crystal, space group, system, method, remark, result, experimental value
Ti3SiO4, Imm2, -, GFN1-xTB (tight binding), -, lowest zone-centre optic mode frequency (negative when imaginary) -141.7 cm⁻¹, -
cubic Na₃ScF₆, "Fm3̄m, cubic", -, SCAN, -, me* 0.60 m₀, -
monoclinic HfZr₂O₆, "C2, monoclinic", +1.2% [100] uniaxial strain, PBE, -, theoretical E_gap 4.58 eV, -
monoclinic Sn₂Si₃, "C2/m, monoclinic", shear strain of +1.2% between the [001] and [010] directions, PBEsol, -, strain-induced change in total energy 0.542 meV per atom; shear stress σs 0.593 GPa, -
Heusler VFe₂Al, -, -3% [001] uniaxial strain, r²SCAN, -, strain-induced change in total energy 13.77 meV per atom; stress along the uniaxial loading direction (positive for tension) -13.30 GPa, -
rhombohedral HgCdSTe, "R3m, rhombohedral", -, Stillinger-Weber (force field), -, elastic tensor component C44 21.16 GPa, -
PbSnSSe, P4/mmm, +2% uniaxial strain along [110], LDA, -, lowest zone-centre optic mode frequency (negative when imaginary) -96.38 cm⁻¹, -
defect stannite ZnGa₂S₄, -, -, vdW-DF2, doubtful: it includes the strain energy of another functional's geometry, ΔE (vs. I4̄ phase) 7.45 meV per atom, -
trigonal Hf₂VSe₃Te₃, "P3m1, trigonal", -, PBE+D3(BJ), -, DOS near EF (about ±0.2 eV) 0.434 states/eV per atom; spin polarization near the Fermi level 48.26 %; max. atomic spin moment ms 1.295 μ_B, -
Sr2ScNbO6, P4/mmm, -, PET-OMAD-S (machine-learned potential), -, G_VRH 85.15 GPa; aggregate Young's modulus Y (VRH) 215.5 GPa; elastic tensor component C11 328.5 GPa; elastic tensor component C12 75.09 GPa; elastic tensor component C13 69.55 GPa; elastic tensor component C33 293.4 GPa, -
monoclinic NaCrNbS₄, "P2/m, monoclinic", -, PET-OMat-S (machine-learned potential), without LO-TO splitting, maximum zone-center phonon frequency (no LO-TO splitting) 373 cm⁻¹, -
trigonal InAl₇N₈, "P3m1, trigonal", same cell size and shape as GaAl₇N₈, PBE, -, hole effective mass mh* harmonically averaged over directions 0.847 m₀, -
hexagonal Co₂AlNi, "P6̄m2, hexagonal", -, RPBE, -, net spin moment 0.88 Bohr magnetons per atom, -
monoclinic HfTiV₂O₈, "P2, monoclinic", (001) plane strained biaxially by -1.6%, PBE, -, length of lattice vector a 5.343 Å; b-axis lattice constant 5.355 Å; c-axis lattice parameter 5.630 Å; ρ_calc 5.331 g/cm^3; average distance from each atom to its closest neighbor 1.915 Å; shortest bond length from V to its first coordination sphere 1.882 Å, -
Mg2CdZn2Te5, Imm2, -, PBEsol, -, V/N 31.3 Å³/atom, -
monoclinic LiCoF₄, "P2₁/c, monoclinic", -2% [100] uniaxial strain, PBE0, not the ground state, theoretical E_gap 4.74 eV, -
orthorhombic In₄NSb₃, "Amm2, orthorhombic", -, PET-OMAD-S (machine-learned potential), -, V/N 28.7 Å³/atom, -
In3Ga5N8, P3m1, -, r²SCAN, -, V/N 13.0 Å³/atom, -
rhombohedral SrSn₂As₂, "R3̄m, rhombohedral", (0001) plane strained biaxially by -1.6%, revPBE+D3(BJ), -, theoretical E_gap 0.00 eV, -
cubic SrVO₃, "Pm3̄m, cubic", spins antiparallel between neighbouring (110) planes, PBEsol, -, V/N 11.1 Å³/atom, SrVO3 (Pm-3m): volume = 11.32 Å³/atom (diffraction)
rhombohedral AuFeOS, "R3m, rhombohedral", (0001) plane strained biaxially by +1.2%, rev-vdW-DF2, -, max. atomic spin moment ms 1.718 μ_B; strain-induced change in total energy 2.752 meV per atom; mean in-plane stress σ∥ (positive = tensile) 2.523 GPa, -
orthorhombic LiBiI₄, "Imma, orthorhombic", -, PBE, -, V/N 40.8 Å³/atom, -
GeSi4, C2/m, -, LDA, -, hole effective mass mh* harmonically averaged over directions 0.191 m₀, -
tetragonal BaTiO₃, "P4mm, tetragonal", -, PBE, doubtful: it includes the strain energy of another functional's geometry, ΔEf -3.09 eV per atom, formation enthalpy = -1659.8 kJ/mol (298 K)
BaMnWSiO6, F-43m, -, PBE, -, net spin moment 0.40 Bohr magnetons per atom, -
trigonal NbSn₂S₄Se₂, "P3m1, trigonal", -, optB86b-vdW, -, DOS near EF (about ±0.2 eV) 0.279 states/eV per atom, -
tetragonal RuAl₃, "P4₂/mnm, tetragonal", -, HSE06@PBE, -, theoretical E_gap 0.50 eV, -
trigonal Mg₂CdZnO₄, "P3m1, trigonal", "ordering with P3m1 symmetry, 20% of pairs unlike", PET-OMat-S (machine-learned potential), -, V/N 13.4 Å³/atom, -
tetragonal MnCo₃, "P4/mmm, tetragonal", -, revPBE, -, DOS near EF (about ±0.2 eV) 0.891 states/eV per atom; average band velocity magnitude at EF 2.439 10⁵ m/s; spin polarization near the Fermi level -62.90 %; max. atomic spin moment ms 3.287 μ_B, "Co0.75Mn0.25 (alloy, Fm-3m): ordered moment = 0.6 μB (for Co, average moment)"
HfPtS4, P2/m, "-4.5% uniaxial strain along [001], other dimensions held", revTPSS, doubtful, me* 0.40 m₀, -
B4N3As, Imm2, -, PBE+D3(BJ), -, ΔEf -0.23 eV per atom, -
MoS₃, -, two-dimensional (2D) nanosheet, HSE06@PBE, -, ionization energy 7.09 eV, -